First-principles data

compound	symmetry	experiment	functional	result
KBa4BiP2	Cmcm	-	r2SCAN+rVV10	total magnetic moment per atom 0.0 μB per atom
Hg5Te2Br12	P1, no. 1	-	r2SCAN+rVV10	atomic volume 33 Å^3/atom
Cs2In3Br9	R3m, no. 160	-	r2SCAN+rVV10	atomic volume 34 Å^3/atom
Tc2Si	I4/mmm, no. 139	-	r2SCAN	bulk modulus B 298 GPa
SrZn2	P42/mmc	SrZn2 (Imma): volume = 24.28 Å³/atom (diffraction)	r2SCAN	atomic volume 25 Å^3/atom
NiTeS	C2/m, no. 12	-	r2SCAN	enthalpy of formation -0.3 eV per atom
DyPt2Al	P63/mmc, no. 194	-	r2SCAN	enthalpy of formation -1.3 eV per atom
Hf2Ti2C3S	P63/mmc, no. 194	-	r2SCAN	enthalpy of formation -1.2 eV per atom
HfTa2Ir2B2	Cmmm, no. 65	-	r2SCAN	enthalpy of formation -0.8 eV per atom
NdTcB2O8	C2, no. 5	-	r2SCAN+rVV10	modulus of elasticity in shear 26 GPa; Young's modulus E 62 GPa
ScCuSi	P63/mmc, no. 194	-	r2SCAN	atomic volume 16 Å^3/atom
Ni2TaSn	Fm-3m, no. 225	-	r2SCAN	total magnetic moment per atom 0.0 μB per atom